Computed values

Within PET-OMat-S (machine-learned potential), HgP2 (P4_32_12) is found to have a K_0 of 54 GPa.
Within r2SCAN, cubic titanium trialuminide is found to have a volume per atom of 15.5 Å^3/atom.
AlGa2P3 (P3m1) was studied in B3LYP, where its calculated bandgap energy equals 2.97 eV.
A sheet of PbSe (lead monoselenide) (-2% equibiaxial in-plane strain) was studied in GFN1-xTB (tight binding), where its strain-induced change in total energy equals 10.57 meV per atom and its mean in-plane stress (σ_xx + σ_yy)/2 (negative in compression) equals -2.072 N/m.
Within PBEsol, GaIn2P3 (I-4m2) ((110) biaxial strain, ε = -1%) (remark: without LO-TO splitting) is found to have a highest-frequency Γ mode without LO–TO splitting of 344 cm^-1.
Within vdW-DF-C09, FeVO4 (iron(III) vanadate) (Immm) is found to have a density of states within about 0.4 eV of the Fermi energy of 0.696 states/eV per atom and a largest local magnetic moment (spin contribution) of 1.440 μ_B. Experiment gives FeVO4 (P-1) an ordered moment of 4.51 μB (for Fe, the largest of three sites, along the ellipse's major axis, at 2 K, by neutron diffraction).
chalcopyrite CGSe (I-42d) ((001) biaxial strain, ε = +1.5%) was studied in PBE, where its strain-induced change in total energy equals 2.370 meV per atom and its mean biaxial stress (tension positive) equals 1.111 GPa.
LaBiAl2O6 (R32) (+1% biaxial strain in the (0001) plane) was studied in LDA, where its calculated lowest direct band-gap energy E_dir equals 2.677 eV.